Calculated properties

## Ga₂PAs (#8), +0.8% uniaxial deformation along [001]
DFT (PBEsol) results
length of lattice vector a: 14.53 angstrom
unit-cell parameter b: 3.906 angstrom
cell length c: 9.414 angstrom
ρ: 4.761 g/cc
mean nearest-neighbour distance: 2.381 angstrom
minimum distance from Ga to its nearest neighbors: 2.346 angstrom

## Mo4SSe7 (Pm), -2% uniaxial strain along [100]
r2SCAN+D3(BJ) results
length of lattice vector a: 5.573 angstrom
unit-cell parameter b: 3.300 angstrom
cell length c: 12.99 angstrom
ρ: 6.731 g/cc
mean nearest-neighbour distance: 2.479 angstrom
minimum distance from Mo to its nearest neighbors: 2.388 angstrom

## BiSb₃Te₆ (#160), biaxially strained by -1% in the (0001) plane
PBE+D3(BJ) results
length of lattice vector a: 4.258 angstrom
cell length c: 60.52 angstrom
ρ: 7.023 g/cc
mean nearest-neighbour distance: 3.039 angstrom
minimum distance from Bi to its nearest neighbors: 3.051 angstrom
largest Bi–ligand distance in the first coordination shell: 3.224 angstrom

## WMoTe₄, freestanding sheet
DFT (PBEsol) results
length of lattice vector a: 3.412 angstrom
unit-cell parameter b: 6.258 angstrom
mean nearest-neighbour distance: 2.720 angstrom
separation of the outermost nuclei along the surface normal: 4.132 angstrom
minimum distance from Mo to its nearest neighbors: 2.682 angstrom
largest Mo–ligand distance in the first coordination shell: 2.834 angstrom

## Ta₂VC₃ (#71)
DFT (r2SCAN) results
length of lattice vector a: 3.100 angstrom
unit-cell parameter b: 4.387 angstrom
cell length c: 9.291 angstrom
ρ: 11.80 g/cc
mean nearest-neighbour distance: 2.171 angstrom
minimum distance from V to its nearest neighbors: 2.165 angstrom

## Hg₄ZnSeTe₄ (#82)
DFT (r2SCAN) results
length of lattice vector a: 10.11 angstrom
cell length c: 6.417 angstrom
ρ: 7.374 g/cc
mean nearest-neighbour distance: 2.674 angstrom

## Sr₃Nb₂S₇ (#12)
DFT (PBEsol) results
length of lattice vector a: 6.739 angstrom
unit-cell parameter b: 6.736 angstrom
cell length c: 12.60 angstrom
ρ: 4.058 g/cc
mean nearest-neighbour distance: 2.560 angstrom
cell angle beta (conventional cell): 105.5 degrees

## In2PAs (P3m1)
DFT (PBEsol) results
length of lattice vector a: 4.221 angstrom
cell length c: 6.938 angstrom
ρ: 5.204 g/cc
mean nearest-neighbour distance: 2.572 angstrom
minimum distance from In to its nearest neighbors: 2.555 angstrom
largest In–ligand distance in the first coordination shell: 2.638 angstrom

## FeTlOF₃ (#4)
PBE+U results
length of lattice vector a: 5.631 angstrom
unit-cell parameter b: 5.164 angstrom
cell length c: 6.291 angstrom
cell angle beta (conventional cell): 103.9 degrees

## PbCdO₂ (#51)
PBE+D3(BJ) results
remark: doubtful
length of lattice vector a: 4.787 angstrom
cell length c: 5.340 angstrom

## BaSb₂ (#11)
DFT (r2SCAN) results
length of lattice vector a: 5.218 angstrom
unit-cell parameter b: 4.412 angstrom
cell length c: 9.615 angstrom
ρ: 5.822 g/cc
mean nearest-neighbour distance: 3.126 angstrom
cell angle beta (conventional cell): 101.0 degrees

## WSSe (#187)
PBE+D3(BJ) results
length of lattice vector a: 3.214 angstrom
cell length c: 12.46 angstrom
ρ: 8.780 g/cc
mean nearest-neighbour distance: 2.473 angstrom

## GeSb₂S₂Te₂ (#8), external pressure of 1 GPa
DFT (r2SCAN) results
length of lattice vector a: 13.15 angstrom
unit-cell parameter b: 5.808 angstrom
cell length c: 11.81 angstrom
ρ: 5.149 g/cc
mean nearest-neighbour distance: 2.561 angstrom
minimum distance from S to its nearest neighbors: 2.329 angstrom

## MnZnTe₂ (#166)
DFT (PBEsol) results
length of lattice vector a: 3.891 angstrom
cell length c: 20.24 angstrom
ρ: 7.048 g/cc
mean nearest-neighbour distance: 2.782 angstrom
minimum distance from Mn to its nearest neighbors: 2.754 angstrom
largest Mn–ligand distance in the first coordination shell: 2.754 angstrom

## MnPtSb (#216)
DFT (PBEsol) results
length of lattice vector a: 6.141 angstrom
ρ: 10.66 g/cc
mean nearest-neighbour distance: 2.659 angstrom
measured: a = 6.21 Å (diffraction), density = 10.38 g/cm³ (C1b, slowly cooled from 850 C, ordered)

## Sc₃InAl₂N₆ (#5), -1% uniaxial deformation along [001]
DFT (r2SCAN) results
length of lattice vector a: 5.387 angstrom
unit-cell parameter b: 9.307 angstrom
cell length c: 5.352 angstrom
ρ: 5.080 g/cc
mean nearest-neighbour distance: 2.120 angstrom
minimum distance from Al to its nearest neighbors: 2.057 angstrom

## In₂BrI (#8)
DFT (LDA) results
length of lattice vector a: 15.11 angstrom
unit-cell parameter b: 4.547 angstrom
cell length c: 12.88 angstrom
ρ: 5.850 g/cc
mean nearest-neighbour distance: 3.065 angstrom
cell angle beta (conventional cell): 122.9 degrees

## Sn2SSe (R-3m)
DFT (PBE) results
length of lattice vector a: 4.211 angstrom
cell length c: 20.61 angstrom
ρ: 5.483 g/cc
mean nearest-neighbour distance: 2.957 angstrom
minimum distance from Se to its nearest neighbors: 3.018 angstrom
largest Se–ligand distance in the first coordination shell: 3.018 angstrom

## CuV₂N₂O₁₀ (#14)
PBE+U results
length of lattice vector a: 10.47 angstrom
unit-cell parameter b: 6.056 angstrom
cell length c: 7.089 angstrom
cell angle beta (conventional cell): 107.8 degrees

## Cr3Co3Ir2 (P-6m2), +0.8% biaxial strain in the (0001) plane
DFT (LDA) results
length of lattice vector a: 5.116 angstrom
cell length c: 3.993 angstrom
ρ: 13.16 g/cc
mean nearest-neighbour distance: 2.464 angstrom
minimum distance from Co to its nearest neighbors: 2.451 angstrom
largest Co–ligand distance in the first coordination shell: 2.633 angstrom

## MnFe₄B₂Si (#140)
DFT (PBE) results
length of lattice vector a: 5.524 angstrom
cell length c: 10.27 angstrom

## Ga₂NP (#156), biaxially strained by -0.5% in the (0001) plane
DFT (PBEsol) results
length of lattice vector a: 3.485 angstrom
cell length c: 5.854 angstrom
ρ: 4.973 g/cc
mean nearest-neighbour distance: 2.060 angstrom
minimum distance from N to its nearest neighbors: 1.954 angstrom
largest N–ligand distance in the first coordination shell: 2.084 angstrom

## Ge5SSeTe3 (Cm), +1% uniaxial strain along [010]
DFT (PBE) results
length of lattice vector a: 7.507 angstrom
unit-cell parameter b: 4.141 angstrom
cell length c: 16.70 angstrom
ρ: 5.520 g/cc
mean nearest-neighbour distance: 2.686 angstrom
minimum distance from Se to its nearest neighbors: 2.640 angstrom

## BaAg₂O₂ (#141), biaxially strained by +1% in the (110) plane
DFT (PBEsol) results
length of lattice vector a: 5.808 angstrom
cell length c: 10.88 angstrom
ρ: 6.974 g/cc
mean nearest-neighbour distance: 2.172 angstrom
minimum distance from Ag to its nearest neighbors: 2.061 angstrom
largest Ag–ligand distance in the first coordination shell: 2.061 angstrom

## ScBiO₃ (#9), biaxially strained by -1.2% in the (100) plane
DFT (PBEsol) results
length of lattice vector a: 9.885 angstrom
unit-cell parameter b: 5.713 angstrom
cell length c: 9.901 angstrom
ρ: 7.545 g/cc
mean nearest-neighbour distance: 2.100 angstrom
minimum distance from O to its nearest neighbors: 2.068 angstrom

## SiGeP₂O (#4), biaxially strained by +0.5% in the (010) plane
DFT (r2SCAN) results
length of lattice vector a: 6.001 angstrom
unit-cell parameter b: 5.937 angstrom
cell length c: 6.076 angstrom
ρ: 3.067 g/cc
mean nearest-neighbour distance: 1.918 angstrom
minimum distance from Ge to its nearest neighbors: 1.828 angstrom

## Pd3Cu3Sn2 (R-3m), at 8 GPa
DFT (r2SCAN) results
length of lattice vector a: 4.306 angstrom
cell length c: 21.48 angstrom
ρ: 10.80 g/cc
mean nearest-neighbour distance: 2.606 angstrom
minimum distance from Pd to its nearest neighbors: 2.617 angstrom
largest Pd–ligand distance in the first coordination shell: 3.055 angstrom

## Hf₃ZrO₈ (#25)
DFT (PBEsol) results
length of lattice vector a: 3.561 angstrom
unit-cell parameter b: 7.121 angstrom
cell length c: 5.142 angstrom
ρ: 9.611 g/cc
mean nearest-neighbour distance: 2.061 angstrom

## NaSrIn₃P₄ (#215)
DFT (r2SCAN) results
length of lattice vector a: 6.293 angstrom
ρ: 3.857 g/cc
mean nearest-neighbour distance: 2.656 angstrom
minimum distance from Na to its nearest neighbors: 2.599 angstrom
largest Na–ligand distance in the first coordination shell: 2.599 angstrom

## Ti₅Ge₃ (#193)
DFT (PBEsol) results
length of lattice vector a: 7.502 angstrom
cell length c: 5.147 angstrom
ρ: 6.052 g/cc
mean nearest-neighbour distance: 2.569 angstrom
minimum distance from Ge to its nearest neighbors: 2.567 angstrom
largest Ge–ligand distance in the first coordination shell: 3.057 angstrom
measured: a = 7.56, c = 5.23 Å (D8_8)

## Ga₂AlN₂P (#156), biaxially strained by -1.5% in the (0001) plane
DFT (PBE) results
length of lattice vector a: 3.348 angstrom
cell length c: 17.05 angstrom
ρ: 4.524 g/cc
mean nearest-neighbour distance: 2.018 angstrom
minimum distance from Al to its nearest neighbors: 1.911 angstrom
largest Al–ligand distance in the first coordination shell: 1.997 angstrom

## Co2AlSi2 (P-3m1)
DFT (PBEsol) results
length of lattice vector a: 3.892 angstrom
cell length c: 4.577 angstrom
ρ: 5.560 g/cc
mean nearest-neighbour distance: 2.269 angstrom